r2SCAN+rVV10 gives the titanium tin oxide TiSn2O4 (P42/mbc) a calculated smallest direct band-gap energy Eg,dir of 1.23 eV. Experiment gives it a band gap of 1.5 eV (powder, surface photovoltage spectroscopy).